DFT results

Crystal & Symmetry & System & Theory & Result & measured \\
\hline
orthorhombic ordered Ga₀.₆Al₀.₄P & Imm2 & - & HSE06@PBE & calculated E_g (direct) 2.405 eV & - \\
monoclinic WSiC₂ & Cm & - & SevenNet-0 (machine-learned potential) & E_form 0.13 eV/atom & - \\
orthorhombic Ga₃AsSb₂ & Imm2 & (001) plane strained biaxially by +0.8% & PBEsol & distance from As to its farthest first-shell neighbor 2.523 Å; relative change in the (001) interplanar spacing -0.783 % & - \\
Mg3Pd3As4 & P-43m & +0.8% uniaxial strain along [111] & PBEsol & N(E) within ~0.2 eV of E_F 0.536 states/eV per atom; elastic strain energy 0.240 meV atom⁻¹; uniaxial stress (+ tensile, − compressive) 0.465 GPa & - \\
orthorhombic NbTiMoN₃ & Amm2 & (001) plane strained biaxially by -0.8% & PET-OMat-S (machine-learned potential) & elastic strain energy 3.091 meV atom⁻¹; mean in-plane normal stress in the tension-positive convention -5.968 GPa & - \\
Hf2SnSiO8 & Cmm2 & +1.5% biaxial strain in the (010) plane, other dimensions held & PBE & harmonic mean of the directional hole effective masses 2.044 m₀; mean in-plane normal stress in the tension-positive convention 7.712 GPa & - \\
cubic Ta₃Mn₂FeC & Fd3̄m & - & PBE & maximum local spin moment 1.470 μB & - \\
rhombohedral Li₂MnV₃O₈ & R3m & relaxed from R3 at 2 GPa & AM05+U & maximum local spin moment 4.486 μB & - \\
zinc-blende CdTe & F-43m & -0.8% uniaxial strain along [001] & r2SCAN & atomic volume 35.2 A^3/atom & unstrained CdTe (F-43m): volume 34.01 Å³/atom (diffraction) \\
rhombohedral Ba₄HfO₆ & R3̄c & - & PET-OMat-S+D3(BJ) (machine-learned potential) & atomic volume 18.5 A^3/atom & - \\
hexagonal TiSiC₂ & P6₃mc & - & SCAN & atomic volume 11.7 A^3/atom & - \\
orthorhombic ordered In₀.₇₅Al₀.₁₂₅Ga₀.₁₂₅S & Amm2 & - & PBE & E_form -0.57 eV/atom & - \\